Computed values

When WTa3N4 in P-3m1 is calculated with SCAN, the electronic DOS in a window of about ±0.2 eV centered on the Fermi energy is 0.225 states/eV per atom.
We ran PET-OMAD-S (machine-learned potential) on LiCAF (LiCAF) ((0001) plane strained biaxially by +1%) and found that its V/N is 11.7 Å^3/atom. Experiment gives unstrained LiCaAlF6 (P-31c) a volume of 11.57 Å³/atom (diffraction).
We ran SevenNet-0 (machine-learned potential) on trigonal Mg2ZnO3 in P-3m1 (-3% strain along the [0001] axis, no transverse cell relaxation) and found that its strain energy is 7.795 meV atom⁻¹ and its longitudinal stress in uniaxial tension (+) or compression (−) is -8.604 GPa.
We ran PET-OMat-S (machine-learned potential) on tetragonal Fe13Mn3 in P4/mmm and found that its compression modulus is 151 GPa.